Computed values

| Crystal | Space group | System | observed | Method | Remark | Calculated band-gap energy [eV] |
|---|---|---|---|---|---|---|
| Li2H6PtO6 | P-3 | - | - | PBEsol | - | 2.7 |
| barium disulfide (BaS2) | I4/mcm | - | BaS2 (C2/c): band gap 2.72 eV (nanostructure, diffuse reflectance) | LDA | - | 1.1 |
| K2CsBr3 | Immm | at 4 GPa | - | evGW@r2SCAN | - | 8.0 |
| barium monosulfide (BaS) | R3m | fixed SrS cell | unstrained BaS (Fm-3m): band gap 3.78 eV | GW (G₀W₀@r2SCAN) | - | 3.4 |
| In2AuPd | P-3m1 | +3% (0001) biaxial strain | - | HSE12 | - | 0.0 |
| β-gold monoselenide | C2/m | - | band gap 0.6 eV (α, bulk) | HISS+SOC | doubtful | 0.5 |
| B2AsSb | R3m | +3% uniaxial strain along [1-100] | - | r²SCAN | - | 0.6 |
| GaBAs2 | P3m1 | +1.2% biaxial strain in the (0001) plane | - | PBEsol+D3 | doubtful: the gap is so narrow that the bands may be crossed or inverted | 0.1 |
| ordered Mg0.25Zn0.75O | I4/mmm | - | Mg0.25Zn0.75O (alloy, P63mc): band gap 3.83 eV (film, optical absorption) | LAK | - | 2.2 |
| Ga3AlPN3 | Pm | - | - | r²SCAN | doubtful: the gap is so narrow that the bands may be crossed or inverted | 0.0 |
| CuAgIn2S4 | I-4 | - | - | HSE06 | - | 1.3 |
| Bi2InSr | C2/m | - | - | HSE06 | - | 0.0 |
| Ga4CuAg | P4/mmm | - | - | HSE06 | - | 0.0 |
| ordered Cs1.5Rb0.5Te | P-4m2 | fixed Cs3RbSe2 cell | - | r2SCAN0 | - | 3.5 |
| lead metaantimonate (PbSb2O6) | C2/m | fixed PbV2O6 cell | unstrained PbSb2O6 (P-31m): band gap 3.54 eV (powder, UV-vis diffuse reflectance) | HSEsol | - | 1.9 |
| GaSc2N3 | I4/mmm | under biaxial strain of +2% in the (001) plane, other dimensions fixed | - | r²SCAN | - | 0.9 |
| MgHg2ZnO4 | Cm | - | - | r²SCAN | - | 0.0 |
| IrWTa2 | Fm-3m | - | - | PBEsol | - | 0.0 |
| Cd4BeSSe4 | Imm2 | - | - | HSE06 | - | 1.8 |
| SnPb4S3Se2 | Imm2 | -2% (100) biaxial strain | - | HSE12s+SOC | doubtful: the gap is so narrow that the bands may be crossed or inverted | 0.1 |
| In5PAs2Sb2 | Imm2 | - | - | r²SCAN | - | 0.0 |
| Ir3Mn | P4/mmm | - | - | HSE06 | not the ground state | 0.0 |
| ZrTiGe | P4/nmm | - | - | r²SCAN | - | 0.0 |
| VRh2Ir | Ama2 | - | - | HSE06 | - | 0.0 |